First-principles data

compound, symmetry, case, method, result, observed
AlGaN₂, P4̄m2, under 10 GPa, DFT-r2SCAN, lattice constant a 3.095 Å; unit-cell edge length c 8.717 Å; ρ 4.962 g/cm³; mean nearest-neighbor separation 1.884 Å; minimum first-shell coordination distance d_min of N 1.864 Å; maximum first-shell bond length around nitrogen 1.921 Å, -
B2 RuAl, Pm-3m, -, DFT-r2SCAN, lattice constant a 2.982 Å; ρ 8.017 g/cm³; mean nearest-neighbor separation 2.583 Å, "a = 2.992 Å (diffraction), density = 7.95 g/cm³ (B2)"
Ga₄CdP₄Se, R3m, "ε_[0001] = -0.5%, uniaxial", DFT-r2SCAN, lattice constant a 3.910 Å; unit-cell edge length c 48.91 Å; ρ 4.572 g/cm³; mean nearest-neighbor separation 2.386 Å; minimum first-shell coordination distance d_min of P 2.368 Å; maximum first-shell bond length around phosphorus 2.485 Å, -
InPt₂F₈, C2/m, biaxially strained by +2% in the (010) plane, DFT-r2SCAN, lattice constant a 8.612 Å; unit-cell edge length b 6.914 Å; unit-cell edge length c 5.903 Å; ρ 6.304 g/cm³; mean nearest-neighbor separation 1.983 Å; minimum first-shell coordination distance d_min of Pt 1.932 Å, -
Ga₃MgBa, I4̄m2, -, DFT-r2SCAN, lattice constant a 4.539 Å; unit-cell edge length c 11.48 Å; ρ 5.204 g/cm³; mean nearest-neighbor separation 2.845 Å, -
PbHgS₂, P4̄m2, under 2 GPa, DFT-HSE06, lattice constant a 4.332 Å; unit-cell edge length c 6.277 Å; ρ 6.653 g/cm³; mean nearest-neighbor separation 2.617 Å; minimum first-shell coordination distance d_min of S 2.555 Å; maximum first-shell bond length around sulfur 2.806 Å, -
SnSb2Te4, R-3m, +2.4% biaxial strain in the (0001) plane, r2SCAN+rVV10, lattice constant a 4.437 Å; unit-cell edge length c 40.97 Å; ρ 6.224 g/cm³; mean nearest-neighbor separation 3.081 Å; minimum first-shell coordination distance d_min of Sn 3.153 Å; maximum first-shell bond length around tin 3.153 Å, "unstrained SnSb2Te4 (trigonal, R-3m): a = 4.296, c = 41.546 Å (XRD), density = 6.493 g/cm³ (calculated from lattice parameters)"
Ag2ZnSnS4, Pc, +0.75% biaxial strain in the (001) plane, DFT-HSE06, lattice constant a 6.677 Å; unit-cell edge length b 6.933 Å; unit-cell edge length c 10.52 Å; ρ 4.659 g/cm³; mean nearest-neighbor separation 2.418 Å; minimum first-shell coordination distance d_min of Sn 2.404 Å, "unstrained Ag2ZnSnS4 (pirquitasite, I-4): density = 4.822 g/cm³ (X-ray density, natural mineral)"
SbNS2Cl6, Immm, at 1.5 GPa, HSE06+D3, lattice constant a 6.927 Å; unit-cell edge length b 7.790 Å; unit-cell edge length c 9.053 Å; ρ 2.805 g/cm³; mean nearest-neighbor separation 2.099 Å; minimum first-shell coordination distance d_min of S 1.473 Å, "SbNS2Cl6 (Immm): a = 7.07, b = 7.976, c = 9.299 Å (diffraction, on the paper's own axes)"
LaYV2O8, I-4m2, at 12 GPa, DFT-r2SCAN, lattice constant a 7.080 Å; unit-cell edge length c 6.302 Å; ρ 4.811 g/cm³; mean nearest-neighbor separation 1.791 Å; minimum first-shell coordination distance d_min of La 2.321 Å; maximum first-shell bond length around lanthanum 2.502 Å, -
ZrTiTa2Mo6, Amm2, -0.5% biaxial strain in the (001) plane, DFT-r2SCAN, lattice constant a 3.185 Å; unit-cell edge length b 4.613 Å; unit-cell edge length c 22.55 Å; ρ 10.79 g/cm³; mean nearest-neighbor separation 2.722 Å; minimum first-shell coordination distance d_min of Mo 2.654 Å, -
roquesite (InCuS₂), -, -, DFT-HSE06, lattice constant a 5.551 Å; unit-cell edge length c 11.19 Å; ρ 4.673 g/cm³; mean nearest-neighbor separation 2.378 Å; average bond length from Cu to its 4 closest atoms 2.345 Å, "a = 5.52, c = 11.06 Å (chalcopyrite), density = 4.75 g/cm³ (chalcopyrite)"
RbSiH2, C2, -, DFT-r2SCAN, lattice constant a 11.73 Å; unit-cell edge length b 5.475 Å; unit-cell edge length c 7.987 Å; ρ 1.981 g/cm³; mean nearest-neighbor separation 1.873 Å; β (conventional cell) 130.9 degrees, -
HgSn₂Pb₂Te₅, Cm, -, DFT-r2SCAN, lattice constant a 8.017 Å; unit-cell edge length b 4.576 Å; unit-cell edge length c 18.41 Å; ρ 7.335 g/cm³; mean nearest-neighbor separation 2.964 Å; β (conventional cell) 92.68 degrees, -
Zn₂Cd₂MgS₅, Imm2, -, DFT-PBEsol, lattice constant a 3.942 Å; unit-cell edge length b 3.945 Å; unit-cell edge length c 28.24 Å; ρ 4.085 g/cm³; mean nearest-neighbor separation 2.410 Å, -
La2PdIrIn4, Amm2, -, DFT-r2SCAN, lattice constant a 7.833 Å; unit-cell edge length b 4.559 Å; unit-cell edge length c 10.57 Å; ρ 9.114 g/cm³; mean nearest-neighbor separation 2.844 Å, -
AlB₃N₄, P4̄m2, "ε_[110] = +1.5%, uniaxial", DFT-r2SCAN, lattice constant a 2.685 Å; unit-cell edge length c 7.746 Å; ρ 3.433 g/cm³; mean nearest-neighbor separation 1.631 Å; minimum first-shell coordination distance d_min of N 1.603 Å; maximum first-shell bond length around nitrogen 1.611 Å, -
KGeO₆I, P312, "ε_[11̄00] = -1.2%, uniaxial", DFT-r2SCAN, lattice constant a 4.989 Å; unit-cell edge length c 6.063 Å; ρ 4.215 g/cm³; mean nearest-neighbor separation 1.984 Å; minimum first-shell coordination distance d_min of Ge 1.897 Å; maximum first-shell bond length around germanium 1.910 Å, -
cubic double perovskite WMgBa₂O₆, -, -, DFT-PBEsol, lattice constant a 8.072 Å; ρ 7.311 g/cm³; mean nearest-neighbor separation 2.135 Å, a = 8.098 Å
TiZrSi₂, Pmc2₁, -, DFT-r2SCAN, lattice constant a 3.717 Å; unit-cell edge length b 5.168 Å; unit-cell edge length c 6.793 Å; ρ 4.969 g/cm³; mean nearest-neighbor separation 2.539 Å, -
Y₂C₃N₆, C2/m, biaxially strained by +1.2% in the (001) plane, DFT-r2SCAN, lattice constant a 14.47 Å; unit-cell edge length b 3.824 Å; unit-cell edge length c 5.202 Å; ρ 3.458 g/cm³; mean nearest-neighbor separation 1.425 Å; minimum first-shell coordination distance d_min of N 1.209 Å, -
Al₂Cu₂SeSTe₂, C2, -, DFT-r2SCAN, lattice constant a 12.69 Å; unit-cell edge length b 5.763 Å; unit-cell edge length c 5.756 Å; ρ 4.832 g/cm³; mean nearest-neighbor separation 2.391 Å; β (conventional cell) 116.7 degrees, -
TiZrBa₂N₄, P4mm, biaxially strained by -1.2% in the (001) plane, DFT-HSE06, lattice constant a 3.998 Å; unit-cell edge length c 8.406 Å; ρ 5.807 g/cm³; mean nearest-neighbor separation 2.178 Å; minimum first-shell coordination distance d_min of Ba 2.820 Å; maximum first-shell bond length around barium 3.437 Å, -
1T-HfSe₂, P3̄m1, -, r2SCAN+D3(BJ), lattice constant a 3.744 Å; unit-cell edge length c 6.199 Å; ρ 7.423 g/cm³; mean nearest-neighbor separation 2.662 Å; minimum first-shell coordination distance d_min of Hf 2.662 Å; maximum first-shell bond length around hafnium 2.662 Å, "a = 3.75, c = 6.16 Å (X-ray diffraction), density = 7.46 g/cm³"